Calculated properties

Ba2FeNbO6 (space group I4/mmm) by PBEsol (remark: doubtful: the gap is so narrow that the bands may be crossed or inverted) → calculated VBM–CBM gap 0.06 eV
ZnSe (space group P42/mnm) by PET-OMat-S (machine-learned potential) → c44 20.52 GPa, VRH Poisson's ratio 0.333, longitudinal sound velocity vl (polycrystalline) 4.010 km/s, polycrystalline shear wave velocity 2.007 km/s, Debye temperature (elastic) 229.7 K; vs experimental value: ZnSe (F-43m): longitudinal speed of sound 4.58 km/s, transverse speed of sound 2.46 km/s, Debye temperature 271.7 K (calorimetric, extrapolated to 0 K); ZnSe (sphalerite, F-43m): Poisson's ratio 0.28 (CVD material)
trigonal Se (space group P3121, no. 152) by PBEsol+D3 → mean atomic volume 24.1 Å^3/atom; vs experimental value: volume 26.10 Å³/atom (diffraction)
trigonal InGa3As4 (space group P3m1, no. 156) by PBEsol → mean atomic volume 24.0 Å^3/atom
CdZnS2 (space group P63mc), -1% biaxial strain in the (10-10) plane by PBE0@PBE → calculated smallest direct gap 3.180 eV
rhombohedral Bi (space group R-3m) by PBE → mean atomic volume 36.9 Å^3/atom; vs experimental value: volume 35.38 Å³/atom (diffraction)
Ga3AlN4 (space group Pm), at 15 GPa by PBEsol → mean atomic volume 10.4 Å^3/atom
tetragonal Mo2WVSi8 (space group I-4m2, no. 119) by PBEsol → ΔHf -0.55 eV/atom
InAlPAs (space group Pmm2), +1% uniaxial strain along [001] by PBEsol → strain energy per atom 0.454 meV atom⁻¹, axial stress under uniaxial loading (tensile positive) 0.625 GPa
Pb2TiSnO6 (space group P4mm) by revTPSS → calculated VBM–CBM gap 1.75 eV
Ca3LaSi8 (space group P-4m2) by PBE → ΔHf -0.44 eV/atom
NbAlCoNi (space group Pmmm) by PBE → mean atomic volume 13.3 Å^3/atom